chalcopyrite zinc tin nitride (I-42d, #122) | DFT-HSE06 | calculated band gap 1.23 eV
LaNi4In (F-43m) | DFT-HSE06 | calculated band gap 0.00 eV
BaMgCuAs2 (I-4m2, #119) | DFT-HSE06 (remark: doubtful: it relaxed to a cell whose proportions differ from the given one's by over 8%) | calculated band gap 0.00 eV
CaHf2Ir2 (Fmmm) | r2SCAN+SOC | calculated band gap 0.00 eV
α-GeTe (R3m), +3.6% shear strain between [11-20] and [1-100] | rSCAN | calculated band gap 0.28 eV [experiment: unstrained GeTe (R3m): optical gap 0.5 eV]
ordered Ga1.5Al0.5NSb (R3m, #160) | HISS | calculated band gap 0.00 eV
Fr2MoCuI6 (Fm-3m, #225), 1 GPa | PBEsol+U (remark: not the ground state; doubtful: the gap is so narrow that the bands may be crossed or inverted) | calculated band gap 0.04 eV
AlN (F-43m), -0.75% uniaxial strain along [111] | PBE0 | calculated band gap 5.25 eV [experiment: unstrained AlN (zincblende, F-43m): band gap 5.4 eV (0 K)]
AgCd2GaSe4 (I-42m, #121) | BEEF-vdW | calculated band gap 0.36 eV [experiment: AgCd2GaSe4 (Pmn21): band gap 1.7 eV (293 K, optical absorption edge)]
Mg2ScAg (F-43m, #216) | DFT-PBEsol | calculated band gap 0.00 eV
ordered Hf0.5Ti1.5SiC3 (P3m1, #156) | LDA (VWN) | calculated band gap 0.74 eV
CaCrMnP2 (I-4m2), -1.5% biaxial strain in the (100) plane | DFT-PBEsol | calculated band gap 0.00 eV
Sr2WCO6 (P-1, #2) | HISS | calculated band gap 3.31 eV
SrBi2O4 (C2/m, #12), biaxially strained by +0.75% in the (100) plane | r2SCAN+D3(BJ) | calculated band gap 3.09 eV
Pd3AlGa2O6 (C2/m) | DFT-r2SCAN | calculated band gap 0.00 eV
cubic perovskite potassium magnesium fluoride, under +2.25% shear between [001] and [110] | HSEsol | calculated band gap 9.54 eV
SrMg2Sb2 (P-3m1, #164) | sX-LDA | calculated band gap 1.21 eV
perovskite KZnF3 (Pm-3m) | DFT-HSE06 | calculated band gap 6.27 eV
Sc2YAl2N5 (R3m) | HISS | calculated band gap 1.70 eV
InVO2 (R-3m, #166), under +4.5% shear between [0001] and [1-100] | HSE03 | calculated band gap 0.00 eV
cotunnite HfO2 (Pnma) | DFT-HSE06 | calculated band gap 4.98 eV [experiment: HfO2 (P21/c): band gap 5.9 eV]
La2FeZnO6 (R-3, #148), 10 GPa | AM05 | calculated band gap 0.00 eV
NiAu2Sn2 (P-6m2, #187) | DFT-HSE06 | calculated band gap 0.00 eV
In2AlNSb2 (I-4m2, #119) | WC | calculated band gap 0.00 eV
SbNS2F6 (C2/m, #12), 3 GPa | PBEsol+D3(BJ) | calculated band gap 2.07 eV
ordered Pd3In1.5Ga0.5Tl (Cmmm, #65) | DFT-HSE06 | calculated band gap 0.00 eV
Na2CdCl2Br2 (I4/mmm, #139) | DFT-HSE06 | calculated band gap 3.80 eV
HgP2 (Pna21, #33) | GW (G0W0 from PBE) | calculated band gap 1.66 eV
Cd4PbS4Se (R3m, #160) | r2SCAN0+SOC | calculated band gap 2.56 eV
BaSrCaWO6 (Cm, #8) | DFT-HSE06 | calculated band gap 4.56 eV
AgAsCO (P21/m, #11) | rVV10 | calculated band gap 1.15 eV
ScHf4Cu (P4/mmm, #123) | DFT-HSE06 | calculated band gap 0.00 eV